When WSi2 (P6222) is measured, a = 4.614, c = 6.414 Å (CrSi2 type, hexagonal, 300 K) and the density is 10.12 g/cm³ (CrSi2 type (C40), X-ray density). DFT (PBE) predicts that hexagonal tungsten disilicide has a unit-cell parameter a of 4.615 Å, a c-axis lattice parameter of 6.646 Å, a crystal density of 9.754 g/cm³, a nearest-neighbor distance averaged over all atoms of 2.579 Å, a d_min(W–first shell) of 2.591 Å and a longest W bond length in the first coordination shell of 2.689 Å.

LDA (VWN) gives AgCuRu (space group P3m1) an electronic DOS in a window of about ±0.2 eV centered on the Fermi energy of 0.929 states/eV per atom and an average v_F of 3.783 10⁵ m/s.

DFT (PBEsol) predicts that Sr2ZrSnO6 (space group I4/m) (+1.6% uniaxial strain along [001], other dimensions held) has a nearest-neighbor distance averaged over all atoms of 2.183 Å, a d_min(Sn–first shell) of 2.062 Å and a longest Sn bond length in the first coordination shell of 2.095 Å.

LAK predicts that AlRh3 (space group P-6m2) (on the lattice of Co3Al) has an electronic DOS in a window of about ±0.2 eV centered on the Fermi energy of 0.859 states/eV per atom and an average v_F of 3.815 10⁵ m/s.

PBE+U predicts that AgLiO6Ta2 (space group R3) (remark: doubtful) has a reciprocal of the direction-averaged inverse hole effective mass of 1.876 m_e.

Measurements on unstrained AlAs (zinc blende, F-43m) find a highest zone-centre phonon of 363 cm⁻¹ (Raman). DFT (PBEsol) gives WZ aluminum arsenide (+1.5% biaxial strain in the (0001) plane) (remark: without LO-TO splitting) a highest-frequency Γ mode without LO–TO splitting of 350 cm^-1.

Experiment gives Cu2GeS3 (Cc) a formation enthalpy of -213.7 kJ/mol (298 K, EMF with Cu4RbCl3I2 solid electrolyte). PBEsol+D3(BJ) predicts that monoclinic Cu2GeS3 (space group Cc) has a formation enthalpy of -0.39 eV/atom.

EAM (force field) gives Co2Fe3Pd2 (space group R3m) (-3.6% uniaxial strain along [0001]) an E(ε) − E(0) of 11.37 meV atom⁻¹ and a σ (uniaxial, tension positive) of -8.021 GPa.